HfSnO4 (P21/c), (001) surface, 8.0 Å film; PET-OMAD-S (machine-learned potential); γ_surf: 1.50 J/m2
NbZr (P2₁/m), (001) surface, film thickness 11.3 Å; DFT (PBEsol); avg. NN distance rNN: 2.776 Å; vertical distance between the film's topmost and bottommost nuclei: 9.516 Å; shortest nearest-neighbor distance: 2.727 Å
Mg₄PdZn (C2/m), (100) surface, film thickness 10.0 Å; DFT (PBE); average DOS within approximately ±0.2 eV of the Fermi level: 0.346 states/eV per atom
CoNi₃Si₈ (Pm-3m), neutral Si-site vacancy, relative to the pure elements, supercell of 24 atoms; DFT (LDA) (remark: doubtful: it includes the strain energy of another functional's geometry); formation enthalpy: 1.86 eV
ordered BiBr₀.₅I₂.₅ (Cm); PBEsol+D3(BJ) (remark: doubtful: it includes the strain energy of another functional's geometry); E_form: -0.87 eV per atom
AlGa₂In₃P₆ (P31m); DFT (r2SCAN); cell parameter a: 6.936 Å; lattice constant c: 6.622 Å
RuNiAl2 (Fm-3m), neutral Al-on-Ru antisite, 32-atom cell, from the pure elements; DFT (PBE) (remark: doubtful: it includes the strain energy of another functional's geometry); formation enthalpy: 1.97 eV
BiSbSeTe₂ (C2/m), atomically thin sheet, 3-layer-thick film; PBE+D3(BJ); energy of cleavage: 0.42 J/m2
potassium chloride (KCl), (110) surface, film thickness 15.8 Å; PBE+D3(BJ)-ATM; calculated Eg^dir: 4.399 eV; vs observed: bulk KCl (NaCl structure, Fm-3m): band gap 8.5 eV (approximate value)
ordered In₀.₄Ga₀.₆P (Cm); PET-MAD-S 1.6 (machine-learned potential); E_form: -0.44 eV per atom
manganese aluminum germanide (MnAlGe), (100)-oriented slab, around 10 angstroms thick, outermost manganese swapped out for chromium; DFT (PBE); average DOS within approximately ±0.2 eV of the Fermi level: 0.538 states/eV per atom; DOS spin polarization near EF: -10.75 %; max. atomic spin moment ms: 2.354 μB
ordered In₀.₆₂₅Ga₀.₁₂₅Al₀.₂₅P₀.₇₅Sb₀.₂₅ (Fmm2); SCAN (remark: doubtful: it includes the strain energy of another functional's geometry); ΔE_mix vs. Pmm2 Ga₃AlP₃Sb and Pmm2 In₃AlP₃Sb: 2.551 meV atom⁻¹
N₆NbTa₅ (P-62m); PET-MAD-S 1.6 (machine-learned potential); E_form: -1.31 eV per atom
Al₂H₂OS₃, atomically thin sheet; r2SCAN+D3(BJ)-ATM; average in-plane Young's modulus of the sheet: 62.95 N/m
LiZrTa (P63/mmc); optB86b-vdW (remark: doubtful: it includes the strain energy of another functional's geometry); E_form: 0.37 eV per atom
SnO (Pmn21), sheet, 3 layers; HSE06@PBE; calculated Eg: 2.63 eV; vs observed: SnO (P4/nmm): optical gap 4.2 eV (nanostructure, 1 layer, electron energy-loss onset)
InK₂Tl (F-43m), (110) surface, film thickness 5.8 Å; DFT (PBEsol); electron affinity χ: 0.92 eV
Y2ScAlO6 (P-6m2), (11-20) surface, 5.3 Å film; LAK (remark: doubtful: it includes the strain energy of another functional's geometry); γ_surf: 1.34 J/m2
cubic boron antimonide, (110) surface, film thickness 7.4 Å; RPBE; electron affinity χ: 4.26 eV
YSc2In2N5 (I4mm), (110) surface, 7.0 Å film; DFT (PBE); calculated Eg^dir: 0.380 eV
ZnHgSSe (R3m), (11-20) surface, 4.1 Å film; DFT (PBEsol); calculated Eg: 1.73 eV
ε-AuSn₂, (001) surface, film thickness 11.8 Å; DFT (PBEsol); avg. NN distance rNN: 2.704 Å; vertical distance between the film's topmost and bottommost nuclei: 9.356 Å; shortest nearest-neighbor distance: 2.682 Å
GeSb2SeTe3 (R3m), sheet, 2 layers; rev-vdW-DF2 (remark: doubtful); electron work function: 5.37 eV
CoO₂Pt delafossite, (11-20) surface, film thickness 4.3 Å; DFT (PBE); average DOS within approximately ±0.2 eV of the Fermi level: 0.902 states/eV per atom